DFT results

vanadium niobium oxide (VNbO4) (#115) was studied in MACE-MPA-0 (machine-learned potential), where its lowest optical-branch frequency at the BZ center (negative for an imaginary mode) equals 72.19 cm^-1. TaReSe3Te (#156) (P = 6 GPa) was studied in PBE+D3(BJ), where its mean atomic volume equals 19 Å³ per atom. ordered Sn0.375Si0.625 (#215) was studied in r2SCAN, where its lowest optical-branch frequency at the BZ center (negative for an imaginary mode) equals 74.34 cm^-1. Within MACE-MPA-0 (machine-learned potential), ruthenium monoaluminide (RuAl) (#198) is found to have a compression modulus of 178 GPa. Experimentally, RuAl (Pm-3m) has a bulk modulus of 208 GPa (polycrystal, experimental column of Table 8). Within PBE, the Sc-Mg compound ScMg3 (#221) (with the lattice vectors of ScIn3) is found to have a mean nearest-neighbour distance of 3.198 Å and a mean Mg-site bond distance (CN = 12) of 3.198 Å. A free-standing 2D crystal of copper monoiodide (CuI) (-3% in-plane uniaxial strain perpendicular to the shortest lattice vector) was studied in PBEsol+D3(BJ), where its strain energy per atom equals 4.924 meV/atom and its in-plane uniaxial stress (+ tensile, − compressive) equals -1.307 N/m. Within MACE-MPA-0 (machine-learned potential), Na6BiAs (P4/mmm) is found to have a C44 of 21.50 GPa, a Hill-averaged Poisson ratio of 0.302, a longitudinal wave velocity of the polycrystalline aggregate of 3.137 km/s, a transverse wave speed cT in a polycrystalline solid of 1.671 km/s and a Debye temperature derived from elastic moduli of 188.7 K. Zr2CN (#164) was studied in LAK, where its electronic density of states near the Fermi level (within about 0.4 eV) equals 0.218 states/eV per atom. Within LDA, PdNiGeSi (#26) (uniaxial strain ∥ [100]: -1.2%) is found to have a unit-cell edge length a of 3.375 Å, a unit-cell parameter b of 5.938 Å, a c-axis length of 5.399 Å, a D_calc of 8.159 g cm⁻³, a mean nearest-neighbour distance of 2.334 Å and a minimum first-shell distance around Si of 2.316 Å. Within PBE, GeSb (P63/mmc) is found to have a Fermi-level density of states of 0.440 states/eV per atom and a mean carrier speed at the Fermi energy of 8.384 10⁵ m/s. Hf2ZrTiO8 (Cmm2) (-3% uniaxial strain along [100]) was studied in MS2, where its harmonic mean of the directional hole effective masses equals 1.957 mₑ. TiSiC2 (P3m1) was studied in PET-MAD-S 1.6 (machine-learned potential), where its mean atomic volume equals 12 Å³ per atom.